Formula & Symmetry & Theory & Remark & Formation energy [eV per atom] & measured \\
\hline
Cu2In3Bi2 & C2/m & PET-MAD-S 1.6 (machine-learned potential) & - & 0.08 & - \\
Al$_{4}$AgPt$_{2}$Ru & Pmmm & DFT-r2SCAN & - & -0.73 & - \\
In$_{5}$FeY & P4/mmm & AM05 & doubtful: it includes the strain energy of another functional's geometry & -0.24 & - \\
Ti4GeC2Se & P-6m2 & RPA@r2SCAN & - & -0.98 & - \\
Zn$_{2}$Be$_{2}$TeS$_{3}$ & Cm & rMS-RPBEl & doubtful: it includes the strain energy of another functional's geometry & -0.62 & - \\
C$_{6}$Al$_{2}$Cl$_{10}$N$_{2}$S$_{4}$ & P$\bar{1}$ & r2SCAN+rVV10 & - & -0.66 & - \\
RhBiF$_{6}$ & R$\bar{3}$ & RPA@r2SCAN & - & -2.00 & - \\
Sr2ZnF6 & I4/mmm & PET-MAD-S 1.6 (machine-learned potential) & - & -3.64 & - \\
L12-ordered CuAu$_{3}$ & - & MACE-MPA-0 (machine-learned potential) & - & -0.01 & CuAu3 (phase not stated): formation enthalpy = -16.1 kJ/mol (298 K) \\
ZnCa$_{2}$SeO$_{6}$ & R$\bar{3}$ & DFT-r2SCAN & - & -2.03 & - \\
Rh3NiGa2 & P-3m1 & PET-OMat-S (machine-learned potential) & - & -0.47 & - \\
Mg6S5Se & C2/m & DFT (LDA) & doubtful: it includes the strain energy of another functional's geometry & -1.54 & - \\
SnAlTi$_{6}$C$_{2}$ & Fm$\bar{3}$m & DFT-HSE06 & doubtful: it includes the strain energy of another functional's geometry & -0.68 & - \\
Mo$_{5}$VTa$_{2}$ & I4/mmm & r2SCAN+SOC & - & -0.15 & - \\
WAs$_{2}$ & I4/mcm & DFT-PBEsol & - & 0.08 & - \\
Pt$_{9}$MnTa$_{2}$ & P4/mmm & DFT-PBEsol & - & -0.59 & - \\
HgCaSr$_{4}$ & P4/mmm & r2SCAN-L & - & -0.16 & - \\
Nb$_{3}$Al & Immm & MACE-MPA-0 (machine-learned potential) & - & -0.15 & Nb3Al (Pm-3n): formation enthalpy = -77 kJ/mol (powder, 298 K, Knudsen effusion vapour pressure) \\
CuMnSi$_{2}$ & P2$_{1}$ & DFT-r2SCAN & - & -0.09 & - \\
SnGe3Si6 & R3m & DFT-PBEsol & - & 0.06 & - \\
SnV$_{12}$As$_{3}$ & Fm$\bar{3}$ & DFT-PBEsol & - & -0.41 & - \\
PbGeAs$_{2}$ & I$\bar{4}$2d & PET-OMat-S (machine-learned potential) & doubtful: it relaxed to a cell whose proportions differ from the given one's by over 8% & 0.09 & - \\
Co$_{3}$ZrHf$_{2}$ & P4/mmm & N12 & doubtful: it includes the strain energy of another functional's geometry & -0.40 & - \\
RuLaCs$_{2}$O$_{6}$ & Fm$\bar{3}$m & SCAN & - & -1.94 & - \\
GaTlRb$_{2}$Cl$_{6}$ & P4/mmm & rev-vdW-DF2 & - & -1.48 & - \\
FeKO$_{3}$ & Pm$\bar{3}$m & DFT-PBEsol & - & -1.18 & - \\
Au$_{2}$U & Cmmm & DFT-HSE06 & doubtful: it includes the strain energy of another functional's geometry & -0.55 & - \\
CdAg$_{3}$KC$_{6}$N$_{6}$ & P312 & DFT-r2SCAN & doubtful: it relaxed to a cell whose proportions differ from the given one's by over 8% & 0.15 & - \\
PbSi3CGe3 & P3m1 & DFT (LDA) & doubtful: it includes the strain energy of another functional's geometry & 0.34 & - \\
GaAlNi$_{6}$Si$_{4}$ & P6/mmm & DFT-PBEsol & - & -0.55 & - \\
Sc₄YBN₆ & P2/m, No. 10 & DFT-PBEsol & - & -1.33 & - \\
SnLu$_{4}$Te$_{4}$ & C2/m & DFT-r2SCAN & - & -1.37 & - \\